Calculated properties

Compound; Space group; System; Functional; Remark; Result; lab value
Cr2Ti2WC5; R-3m; Mo-for-W substitution, 1/4 substitution; PET-OMat-S (machine-learned potential); -; substitutional energy -0.24 eV; -
BaLa2ZnO5; I4/mcm; Au-for-Zn substitution, 1/4 substitution; MACE-MPA-0+D3(BJ) (machine-learned potential); -; substitutional energy 3.64 eV; -
LaCoAs2; P4/nmm; -; PBEsol+DMFT; -; "largest screened d-shell local moment in the paramagnetic phase 0.468 Bohr magnetons; maximum instantaneous local moment of a d shell 1.484 Bohr magnetons"; -
MnTe; F-43m; -; MACE-MPA-0 (machine-learned potential); -; bulk modulus 37 GPa; MnTe (F-43m): bulk modulus 37 GPa (film, from Brillouin-scattering elastic constants)
ScRh2Pt; P4/mmm; Hf substituting for Sc, 1 in 8; HSE06 hybrid DFT; doubtful: it includes the strain energy of another functional's geometry; substitutional energy -0.50 eV; -
AgVF6 (100) surface; C2/m; film thickness 7.8 Å; MS1; doubtful: it includes the strain energy of another functional's geometry; surface energy σ 0.08 J m⁻²; -
Cr3Si-type Nb3Pt; -; Cr-for-Pt substitution, 1/8 substitution; HSE06 hybrid DFT; doubtful: it includes the strain energy of another functional's geometry; substitutional energy 2.45 eV; -
ZrNiAuAl; -; (10-10) surface slab, with a thickness of about 11 Å; HSE06 hybrid DFT; -; DOS within ~0.2 eV of EF 0.436 states/eV per atom; -
CaPtP (11-20) surface; P-6m2; film thickness 10.0 Å; HSE06 hybrid DFT; doubtful; WF 4.17 eV; -
Zr2AgIn; I4/mmm; Mg-for-In substitution, 1/8 substitution; PET-OMat-S (machine-learned potential); -; substitutional energy 0.85 eV; -
vacancy-ordered double perovskite Rb2SnCl6; -; -; r2SCAN meta-GGA; -; low-frequency dielectric constant 6.4; -
W7Ag; Cmmm; (100) surface, 6.3 Å film; PET-MAD-S 1.6 (machine-learned potential); -; surface energy σ 3.53 J m⁻²; -
Sc4C2SbTe (11-20) surface; P-6m2; film thickness 8.6 Å; TM; -; DOS within ~0.2 eV of EF 0.195 states/eV per atom; -
Zr6ZnBi2; P-62m; -; OFR2; -; DOS within ~0.4 eV of EF 0.687 states/eV per atom; -
CaC4O4 (110) surface; I4_1/amd; film thickness 4.9 Å; rVV10; doubtful: it includes the strain energy of another functional's geometry; surface energy σ 0.50 J m⁻²; -
W2As3; C2/m; Ir substituting for W (8-fold site), 1 in 12; r2SCAN meta-GGA; -; substitutional energy 0.09 eV; -
Zn2SnSiO6; C2; Bi-for-Sn substitution, 1/4 substitution; mBJ; -; "total spin magnetic moment of the cell 1 Bohr magnetons; max. atomic spin moment ms 0.284 Bohr magnetons"; -
In2AlAs2Sb; Cm; -; TPSS; doubtful: the gap is so narrow that the bands may be inverted; me* 0.03 m_e; -
CsYZnTe3; Cmcm; Bi-for-Y substitution, 1/6 substitution; r2SCAN+D3(BJ); doubtful: it includes the strain energy of another functional's geometry; substitutional energy 3.87 eV; -
Ti2CSb; R-3m; neutral vacancy on the Ti sublattice, calculated in a cell of 28 atoms; DFT (PBEsol); -; DOS within ~0.4 eV of EF 0.686 states/eV per atom; -
In5Ga2P5As2; Imm2; neutral vacancy on the In sublattice (site 4 of 5), 28-site supercell, all Δμ = 0 relative to the elemental phases; AM05; doubtful: it includes the strain energy of another functional's geometry; ΔEf 4.22 eV; -
RuRh4Al5 (101) surface; P4/mmm; film thickness 11.7 Å; optPBE-vdW; -; WF 4.17 eV; -
TaMo3Se8; P-6m2; Br-for-Se substitution (site 4 of 4), 1/24 substitution; DFT-LDA; -; DOS within ~0.4 eV of EF 0.380 states/eV per atom; -
RhPd3; Pm-3m; neutral interstitial H, in the palladium-rich limit, using a cell of 32 atoms; PET-OMAD-S (machine-learned potential); -; ΔEf -0.13 eV; -
Cu5Si (10-10) surface; P-62m; film thickness 15.2 Å; DFT (PBEsol); -; DOS within ~0.2 eV of EF 0.360 states/eV per atom; -
CaZn4Al2 (101) surface; I4/mmm; film thickness 4.1 Å; optB88-vdW; -; DOS within ~0.2 eV of EF 0.558 states/eV per atom; -
α-PbO2-type GeO2; -; Au-for-Ge substitution, 1/16 substitution; r2SCAN meta-GGA; -; "total spin magnetic moment of the cell 1 Bohr magnetons; max. atomic spin moment ms 0.410 Bohr magnetons"; -
Sr4PtAg; P4/mmm; -; r2SCAN+SOC; -; DOS within ~0.4 eV of EF 0.650 states/eV per atom; -
MnCo3B2; Fmm2; (110) surface, 5.4 Å film; DFT (PBEsol); -; WF 4.62 eV; -
PtCu2 (10-10) surface; P-3m1; film thickness 6.9 Å; HSE12s; -; WF 4.86 eV; -
Mg5Rh4Pt (110) surface; P4/mmm; film thickness 6.6 Å; HSE06 hybrid DFT; -; DOS within ~0.2 eV of EF 0.573 states/eV per atom; -
Li4ZnN2; C2/m; -; DFT (PBEsol); -; cell volume per atom 10.2 Å³/atom; -